{"compound": "AsSbSe2Te", "space_group": "#160", "system": "isolated sheet, 3-layer", "method": "PBE+D3(BJ)", "remark": "doubtful", "calculated band gap [eV]": 0.31}
{"compound": "ordered In0.5Ga0.5Se", "space_group": "#160", "method": "PBE+D3(BJ)", "calculated band gap [eV]": 0.32}
{"compound": "SnPbSTe", "space_group": "#8", "method": "PBE0", "calculated band gap [eV]": 1.04}
{"compound": "brucite (MgH2O2)", "system": "isolated sheet, 1L", "method": "PBE+D3", "calculated band gap [eV]": 4.04}
{"compound": "In2GeSiO7", "space_group": "#8", "method": "HSE06 hybrid DFT", "calculated band gap [eV]": 4.25}
{"compound": "potassium yttrium tetrafluoride(11-20) slab", "space_group": "#166", "system": "film 8.1 angstroms in thickness", "method": "PBE0", "calculated band gap [eV]": 8.98}
{"compound": "scheelite-type yttrium vanadate", "space_group": "#88", "method": "DFT (PBEsol)", "calculated band gap [eV]": 2.72, "experiment": "YVO4 (I41/amd): optical gap = 3.7 eV (powder, 295 K, inflection point of the photoluminescence excitation edge)"}
{"compound": "Pb2Au4AsP2Sb", "space_group": "#8", "method": "TPSS", "calculated band gap [eV]": 0.00}
{"compound": "Ga3Pt2(0001) slab", "space_group": "#164", "system": "film 10.5 angstroms in thickness", "method": "DFT (PBEsol)", "calculated band gap [eV]": 0.00}
{"compound": "monoclinic CuF2", "space_group": "P21/c", "system": "(010) surface, 9.3 Å film", "method": "r²SCAN+D3(BJ)", "calculated band gap [eV]": 0.00}
{"compound": "beta-moly disilicide", "method": "HSE06 hybrid DFT", "calculated band gap [eV]": 0.56}
{"compound": "As2Se3", "space_group": "C2/m", "method": "r²SCAN+D4", "calculated band gap [eV]": 0.59, "experiment": "As2Se3 (amorphous): optical gap = 1.76 eV (300 K, liquid quenched)"}
{"compound": "cadmium hafnate", "space_group": "#12", "method": "HSE06@PBE", "calculated band gap [eV]": 3.86}
{"compound": "Au2PtIr(11-20) slab", "space_group": "#187", "system": "film 8.3 angstroms in thickness", "method": "r2SCAN meta-GGA", "calculated band gap [eV]": 0.00}
{"compound": "4H-carborundum(10-10) slab", "space_group": "#186", "system": "slab thickness 10.7 Å, H-passivated", "method": "HSE06@PBE", "calculated band gap [eV]": 3.58, "experiment": "bulk SiC (4H, P63mc): band gap = 3.2 eV (indirect)"}
{"compound": "MoSeTe", "space_group": "#164", "system": "isolated sheet, 1L", "method": "PBE+D3(BJ)", "calculated band gap [eV]": 1.36}
{"compound": "InBAl2N4", "space_group": "Pm", "method": "HSE06@PBE", "calculated band gap [eV]": 3.53}
{"compound": "TaReSi4", "space_group": "C2/m", "system": "(110) surface, 9.0 Å film", "method": "DFT (PBEsol)", "calculated band gap [eV]": 0.00}
{"compound": "w-boron nitride(11-20) slab", "system": "film 11.5 angstroms in thickness", "method": "HSE06@PBE", "calculated band gap [eV]": 5.45, "experiment": "bulk BN (hexagonal, P63/mmc): band gap = 6.5 eV (approximate value)"}
{"compound": "Al2In2As3Sb", "space_group": "#38", "method": "r2SCAN meta-GGA", "calculated band gap [eV]": 0.65}
{"compound": "matlockite-type BaFI", "space_group": "P4/nmm", "system": "(100) surface, 11.5 Å film", "method": "HSE06@PBE", "calculated band gap [eV]": 4.52}
{"compound": "ZnPt", "space_group": "P213", "method": "r2SCAN meta-GGA", "calculated band gap [eV]": 0.00}
{"compound": "ordered In0.5Ga0.5S", "system": "isolated sheet", "method": "MS2", "calculated band gap [eV]": 2.39}
{"compound": "4H-tin(IV) sulfide", "system": "isolated sheet, 3-layer", "method": "DFT-LDA", "calculated band gap [eV]": 1.14, "experiment": "bulk SnS2 (4-layer polytype, P63mc): band gap = 2.22 eV (optical absorption)"}